DFT results

We ran DFT-PBEsol on tetragonal FePt2Ni3 intermetallic (space group P4/mmm) (under biaxial strain of +2% in the (001) plane, other dimensions fixed) and found that its ⟨d_NN⟩ is 2.561 Å, its shortest center-to-vertex distance in the Pt coordination polyhedron is 2.625 Å and its longest Pt–X distance (X = first-shell neighbor) is 2.688 Å.

We ran DFT-PBEsol on rhombohedral CdTiPAs (space group R3m) (under biaxial strain of +2% in the (0001) plane, other dimensions fixed) (remark: without LO-TO splitting) and found that its highest optical phonon frequency at Γ is 418 1/cm.

When monoclinic In2B3Al3N8 (space group Pm) is calculated with DFT-PBE, the hole conductivity effective mass (directional harmonic mean) is 0.723 m_e.

When Ta (space group Im-3m) is calculated with EAM (force field), the shear modulus (VRH average) is 68.18 GPa, the VRH Young's modulus is 182.9 GPa, the C11 is 261.0 GPa, the C12 is 158.1 GPa and the C44 is 82.33 GPa. In experiments on it, the shear modulus is 68.6 GPa (bcc), the Young's modulus is 188 GPa (bcc), the C11 is 260.2 GPa (bcc, 298 K), the C12 is 157 GPa (bcc) and the C44 is 82 GPa (bcc).

We ran PET-OMat-S (machine-learned potential) on rhombohedral Sc3HfIr8 intermetallic (space group R3m) and found that its volume is 17 Å³/atom.

We ran revPBE on fcc Cu and found that its density of states N(E) averaged over approximately E_F ± 0.2 eV is 0.309 states/eV per atom, its average v_F is 10.82 10⁵ m/s, its shear modulus (VRH average) is 47.59 GPa, its VRH Young's modulus is 126.9 GPa, its C11 is 160.2 GPa and its C12 is 110.6 GPa. Experimentally, it has a shear modulus of 48.3 GPa (fcc), a Young's modulus of 117 GPa (fcc), a C11 of 168.4 GPa (cubic, single crystal, 298 K) and a C12 of 123 GPa (fcc, single crystal, 298 K).

We ran DFT-PBE on tetragonal scandium aluminum nitride Sc2AlN3 (space group I4/mmm) (+3% [110] uniaxial strain) (remark: without LO-TO splitting) and found that its highest optical phonon frequency at Γ is 707 1/cm.

When AlB2-type HfB2 is calculated with MACE-MPA-0 (machine-learned potential), the lowest optical phonon frequency at Γ (imaginary shown as negative) is 363.6 1/cm.

We ran DFT-PBEsol on orthorhombic lithium lanthanum cadmium phosphide LiLaCdP2 (space group Pmmm) (pressure: 10 GPa) and found that its a-axis length is 3.822 Å, its lattice parameter b is 3.976 Å, its unit-cell edge length c is 5.645 Å, its calculated density is 6.198 g cm⁻³, its ⟨d_NN⟩ is 2.538 Å and its shortest center-to-vertex distance in the Cd coordination polyhedron is 2.605 Å.

We ran PET-MAD-S 1.6 (machine-learned potential) on rhombohedral tantalum niobium nitride TaNb3N4 (space group R-3m) (pressure: 5 GPa) and found that its volume is 11 Å³/atom.

We ran PBE+D3(BJ) on trigonal Sn2SSe3 (space group P-3m1) (constrained to the Mo2SSe3 lattice) (remark: doubtful) and found that its density of states N(E) averaged over approximately E_F ± 0.4 eV is 0.585 states/eV per atom.

When BaSrO4 (space group I422) is calculated with DFT-PBEsol, the calculated band-gap energy is 2.3 eV.

We ran GW (G₀W₀@PBE) on orthorhombic HfSiO4 (space group Cmmm) and found that its calculated smallest direct gap is 3.752 eV.

We ran DFT-PBEsol on Ni3Cu3Sn2 (space group Pm) (remark: doubtful: it includes the strain energy of another functional's geometry) and found that its enthalpy of formation is -0.1 eV atom⁻¹.

We ran DFT (LDA) on InAlGa2O6 (space group R3) and found that its enthalpy of formation is -2.3 eV atom⁻¹.

We ran WC on Mg2CdZn3Se6 (space group P3m1) (+1% biaxial strain in the (11-20) plane) and found that its calculated smallest direct gap is 1.060 eV.

When trigonal WSn2S3Se3 (space group P3m1) is calculated with r2SCAN+rVV10, the volume is 23 Å³/atom.

When Be2C (space group Fm-3m) (-1.5% uniaxial strain along [110]) is calculated with DFT-PBEsol, the calculated band-gap energy is 1.0 eV.

We ran DFT-PBEsol on Au (space group Fm-3m) and found that its volume is 17 Å³/atom. As measured, Au (Fm-3m) has a volume of 16.96 Å³/atom (diffraction).

We ran PBE+D3(BJ) on hexagonal aluminum gallium nitride AlGa5N6 (space group P-6m2) (remark: doubtful) and found that its unit-cell edge length c is 20.94 Å.

When CsPbI2Br perovskite (space group P4/mmm) is calculated with DFT (LDA) (remark: doubtful: it includes the strain energy of another functional's geometry), the ΔE (vs. Pmmm phase) is 0.65 meV per atom.

We ran DFT-PBE on L12 MnNi3 (space group Pm-3m) and found that its magnetic moment per atom is 1.2 μ_B/atom. In experiments on MnNi3 (Pm-3m), the saturation moment per atom is 1.02 μB (atomically ordered).

We ran PET-OMAD-S (machine-learned potential) on rhombohedral Ge4S7Se (space group R3m) and found that its C44 is 32.14 GPa, its ν_H is 0.230, its isotropic aggregate V_P is 4.932 km/s, its shear sound speed (polycrystalline) is 2.920 km/s and its elastic-constant Debye temperature T_D is 360.0 K.

We ran DFT-PBEsol on Na2Cu2WO6 (space group C2/m) and found that its enthalpy of formation is -1.5 eV atom⁻¹.

When cubic indium carbide InC (space group Fm-3m) is calculated with rSCAN, the volume is 14 Å³/atom.

When tetragonal strontium mercury hydride Sr2HgH6 (space group I4/mmm) is calculated with DFT-r2SCAN, the density of states N(E) averaged over approximately E_F ± 0.2 eV is 0.013 states/eV per atom.

When a 2D sheet of tungsten sulfide WS2 is calculated with DFT (LDA), the ionisation energy is 5.9 eV.

We ran EAM (force field) on rhombohedral CoNi2Cu2 intermetallic (space group R3m) (+1.5% biaxial strain parallel to (0001)) and found that its volume is 12 Å³/atom.

When rhombohedral lithium bismuth oxide LiBiO2 (space group R-3m) is calculated with WC, the enthalpy of formation is -1.4 eV atom⁻¹.

We ran DFT-PBEsol on orthorhombic yttrium scandium nitride YSc2N3 (space group Immm) and found that its lowest optical phonon frequency at Γ (imaginary shown as negative) is 155.8 1/cm.

We ran PET-OMat-S (machine-learned potential) on galena (PbS) (under biaxial strain of +1.5% in the (001) plane, other dimensions fixed) (remark: without LO-TO splitting) and found that its highest optical phonon frequency at Γ is 34 1/cm. Experiment gives unstrained PbS (Fm-3m) a highest zone-centre phonon of 65 cm⁻¹ (at 300 K).

We ran DFT-PBE on monoclinic tungsten molybdenum aluminum nitride WMo2AlN4 (space group Cm) (under biaxial strain of +2.25% in the (001) plane, other dimensions fixed) and found that its ⟨d_NN⟩ is 1.958 Å, its shortest center-to-vertex distance in the Mo coordination polyhedron is 2.020 Å and its longest Mo–X distance (X = first-shell neighbor) is 2.146 Å.